Calculations on Nb<sub>6</sub>Ti<sub>7</sub>Li<sub>2</sub>O<sub>30</sub> [P3] (ε_[1-100] = -4.5%, uniaxial) with r²SCAN yield an E<sub>strained</sub> − E<sub>unstrained</sub> of 12.28 meV per atom and a stress along the uniaxial loading direction (positive for tension) of -7.541 GPa. With SG4, we obtain for CrVB<sub>8</sub> [Pmn2<sub>1</sub>] (at 8 GPa) a theoretical bandgap energy of 0.00 eV. Calculations on V<sub>2</sub>CuO<sub>6</sub> [P-1] (ε_[001] = -2%, uniaxial) with r²SCAN yield a highest spin moment of any atom of 0.659 μ_B, an E<sub>strained</sub> − E<sub>unstrained</sub> of 1.068 meV per atom and a stress along the uniaxial loading direction (positive for tension) of -1.430 GPa. Experiment gives unstrained V2CuO6 (triclinic, P-1) an ordered moment of 0.72 μB (for Cu, 0 K, powder neutron diffraction with NMR extrapolation). Calculations on Cu<sub>2</sub>Y<sub>3</sub>GdO<sub>8</sub> [Amm2] (ε_[010] = +1%, uniaxial) with GGA-PBEsol yield an atomic volume of 12.2 A^3/atom. With HSE, we obtain for Au<sub>2</sub>Mg<sub>2</sub>Ba [I4/mmm] (remark: doubtful: it includes the strain energy of another functional's geometry) a formation energy per atom of -0.60 eV atom⁻¹. With HSE, we obtain for La<sub>2</sub>Ru<sub>2</sub>CPb<sub>2</sub> [C2/m] (at 2 GPa) a theoretical bandgap energy of 0.00 eV. With r²SCAN, we obtain for SrRhAg2F8 [I-4m2] (remark: doubtful) a density of states within about 0.4 eV of the Fermi energy of 0.369 states/eV per atom. With PET-OMat-S (machine-learned potential), we obtain for B2 YCu an atomic volume of 20.9 A^3/atom. Calculations on AlW<sub>2</sub>Nb [I4<sub>1</sub>/amd] with PET-OMat-S (machine-learned potential) yield a highest zone-center phonon frequency of the computed cell of 300.1 1/cm and an E − E(I4/mmm ordering) of -24.53 meV per atom. With SCAN+rVV10, we obtain for orthorhombic Ni<sub>2</sub>Si (ε_[010] = -1%, uniaxial) a density of states within about 0.4 eV of the Fermi energy of 0.385 states/eV per atom. With r²SCAN, we obtain for In<sub>2</sub>Cu<sub>2</sub>Mg<sub>3</sub> [R-3m] a K<sub>0</sub> of 61 GPa. With r²SCAN, we obtain for ordered PdNiGe<sub>0.5</sub>Si<sub>0.5</sub> [P4mm] a density of states within about 0.2 eV of the Fermi energy of 0.147 states/eV per atom. Calculations on MoTaSi<sub>2</sub> [R-3m] with r²SCAN yield an atomic volume of 16.2 A^3/atom. Calculations on TiSnS4 [I-4] with GGA-PBEsol (remark: doubtful) yield an average electronic part of the relative permittivity of 7.317 and a mean long-wavelength refractive index of 2.705. Calculations on Nb<sub>3</sub>CAs [Cmcm] with LDA yield a density of states within about 0.2 eV of the Fermi energy of 0.561 states/eV per atom. With r²SCAN, we obtain for In<sub>8</sub>NiSc<sub>2</sub> [P4/mmm] an atomic volume of 21.7 A^3/atom. With TASK, we obtain for ordered Mg<sub>0.5</sub>Hg<sub>0.5</sub>Te [Aem2] a harmonic average of the effective mass of holes over crystal directions of 0.336 m_e. With r²SCAN, we obtain for Be<sub>3</sub>Cd<sub>3</sub>S<sub>2</sub>Se<sub>4</sub> [P3m1] a theoretical bandgap energy of 1.57 eV. With r²SCAN, we obtain for BiSb<sub>3</sub>S<sub>3</sub> [R-3m] (biaxial ε<sub>∥</sub> = +2%, (0001) plane) a theoretical bandgap energy of 0.00 eV. Calculations on Cu<sub>5</sub>Pd [P-62m] with MS2 (remark: doubtful: it includes the strain energy of another functional's geometry) yield a formation energy per atom of -0.04 eV atom⁻¹. With PET-OMat-S (machine-learned potential), we obtain for Rh4Co5Ni [P-6m2] (+1% uniaxial strain along [11-20]) an E<sub>strained</sub> − E<sub>unstrained</sub> of 1.060 meV per atom and a stress along the uniaxial loading direction (positive for tension) of 2.714 GPa. Calculations on C3BrN [P21/m] with SCAN+rVV10 yield a CBM effective mass of 1.07 m_e. With optB88-vdW, we obtain for ordered PtCoGe<sub>0.5</sub>Si<sub>1.5</sub> [Pm] (applied [001]–[010] shear of +5.4%) a density of states within about 0.2 eV of the Fermi energy of 0.253 states/eV per atom, an E<sub>strained</sub> − E<sub>unstrained</sub> of 12.76 meV per atom and a shear stress σ<sub>s</sub> of 5.315 GPa. Calculations on ordered Cd<sub>0.2</sub>Zn<sub>0.8</sub>S<sub>0.4</sub>Se<sub>0.6</sub> [R3m] (biaxial ε<sub>∥</sub> = +1.2%, (0001) plane) with r²SCAN yield a theoretical bandgap energy of 1.78 eV.